Calculated properties

Pb1 Ti3, (0001)-oriented film, thickness ≈ 10 Å, Al substituted for the outermost Pb | GGA-PBEsol | density of states within about 0.2 eV of the Fermi energy: 1.345 states/eV per atom | electron spin polarization in an energy window around EF: 15.07 % | largest single-site spin moment (m_max): 0.466 μ_B
FeCo2Ni5 (space group Pm) | GGA-PBEsol | enthalpy of formation: -0.02 eV/atom
TiMoPt2Ni2 (space group Cm), (010) surface, 6.8 Å film | GGA-PBEsol | mean nearest-neighbor separation: 2.520 angstrom | geometric slab thickness excluding atomic radii: 5.589 angstrom | minimum distance between any two atoms: 2.425 angstrom
2H-VS2 (space group P6_3/mmc, No. 194) | SevenNet-0 (machine-learned potential) (remark: doubtful: it includes the strain energy of another functional's geometry) | enthalpy of formation: -0.81 eV/atom
Hf2CuAl3 (space group R-3m), Si substituting for Al, 1 in 12 | GGA-PBE | unit cell dimension a: 5.255 angstrom | c: 12.42 angstrom | mean dopant-site bond length (CN = 6): 2.601 angstrom | relative change in mean atomic volume: -1.035 %
Ag1 Cl1, (001)-oriented film, thickness ≈ 11 Å | r2SCAN+D4 | CBM depth below vacuum: 4.12 eV
MnFe2Co6Si3 (space group I4/mmm), neutral Fe-on-Si antisite (site 1 of 2), 24-atom cell | GGA-PBE | average outward movement of the atoms coordinating the defect site: 0.026 angstrom | maximum host-atom displacement Δr_max: 0.041 angstrom
monoclinic Ga4 S1 Se2 Te1 (space group P2/m, No. 10), two-dimensional structure, 2-layer slab | PBE0@PBE | valence band maximum below the vacuum level: 6.00 eV
monoclinic Bi2 S3 Sb2 Te3 (space group Cm, No. 8), (010)-oriented surface, 4.1 Å thick film | GGA-PBE | CBM depth below vacuum: 3.23 eV
tetragonal Ag2 Al1 F5 (space group P4/mmm, No. 123) | RPBE (remark: doubtful) | directionally averaged hole effective mass (harmonic mean): 2.671 m_0
monoclinic Ge7 Si5 (space group C2, No. 5) | PET-OMat-S (machine-learned potential) | enthalpy of formation: 0.02 eV/atom
Mo3NbS8 (space group P-6m2), P substituting for S (site 4 of 4), 4.17% P | r2SCAN+D3(BJ) | unit cell dimension a: 3.218 angstrom | c: 24.29 angstrom | mean dopant-site bond length (CN = 3): 2.413 angstrom | relative change in mean atomic volume: -0.481 %
orthorhombic Au1 Pd1 Sn8 (space group C222, No. 21), (010)-oriented surface, 11.6 Å thick film | GGA-PBEsol | WF: 4.10 eV
cubic ordered Ga0.25Al0.75N (space group P-43m, No. 215), neutral V(Al) defect, 32-site supercell | GGA-PBE | net spin magnetisation per cell: 3 μ_B | largest single-site spin moment (m_max): 0.224 μ_B
orthorhombic ordered Hf0.75Zr0.25Al3 (space group Amm2, No. 38) | GGA-PBEsol (remark: doubtful: it relaxed to a cell whose proportions differ from the given one's by over 8%) | atomic volume: 16.9 Å3/atom
L12 Cu3Ag (space group Pm-3m, No. 221) | r2SCAN meta-GGA | atomic volume: 12.9 Å3/atom
rhombohedral O3 Y2 (space group R-3c, No. 167) | GGA-PBE | atomic volume: 14.8 Å3/atom; vs lab value: O3 Y2 (Ia-3): volume 14.91 Å³/atom (diffraction)
NaZnF3 (space group Pnma), (001) surface, 10.8 Å film | GGA-PBEsol | CBM depth below vacuum: 3.53 eV
tetragonal C1 N1 Ti2 (space group P4/mmm, No. 123), (110)-oriented surface, 10.7 Å thick film | r2SCAN meta-GGA | E_surf: 1.60 J m-2
cubic ZnTe, (110)-oriented surface, 8.7 Å thick film | PBE+D3 | theoretical direct gap Eg,dir: 1.834 eV; vs lab value: bulk ZnTe (F-43m): band gap 2.39 eV (2 K)
Br1 Ge2 P1, Te(Br) defect in a sheet, 25% Te doping | GGA-PBE | geometric thickness (center to center of the outermost atoms): 8.650 angstrom | mean dopant-site bond length (CN = 2): 2.671 angstrom | per-atom area change ΔA/A0: 2.716 %
chalcopyrite CuInSe2 (space group I-42d), neutral In vacancy, 32-atom cell, from the pure elements | GGA-PBEsol | E_form: 2.30 eV
FeTeS (space group Pmn21) | GGA-PBE | polycrystalline shear wave velocity: 3.540 km s⁻¹ | ΘD (elastic): 449.1 K
β-NaFeO2-type MgSiN2, (100)-oriented surface, 10.6 Å thick film | DFT-LDA (remark: doubtful: it includes the strain energy of another functional's geometry) | E_surf: 2.12 J m-2
tetragonal ordered Sc0.5In0.5N (space group P4/mmm, No. 123), (110)-oriented surface, 4.5 Å thick film | GGA-PBEsol | valence band maximum below the vacuum level: 3.87 eV
K2Ag8Te3Se3 (space group Pmm2) | GGA-PBEsol | theoretical energy band gap: 0.00 eV
alpha-GeSe (space group Pnma), sheet, 4 layers | HSE06@PBE | theoretical direct gap Eg,dir: 1.475 eV; vs lab value: GeSe (Pnma): smallest direct gap 1.52 eV (nanostructure, 4 layers, diffuse reflectance)
beta-Y2Si2O7 (space group C2/m), (110) surface, 16.1 Å film | HSE06@PBE | CBM depth below vacuum: 1.72 eV
monoclinic Al4 Ge1 O8 (space group C2/m, No. 12), (001)-oriented surface, 7.6 Å thick film | r2SCAN meta-GGA | E_surf: 1.58 J m-2
PtNiGe2 (space group P21/c) | GGA-PBEsol | density of states within about 0.4 eV of the Fermi energy: 0.298 states/eV per atom
monoclinic Mo1 O4 S4 W3 (space group Cm, No. 8) | PBE+D3(BJ) | average electron effective mass: 0.65 m_0
Ti3F6Br2Cl4 (space group C2/m) | PET-MAD-S 1.6+D3(BJ) (machine-learned potential) | enthalpy of formation: -2.66 eV/atom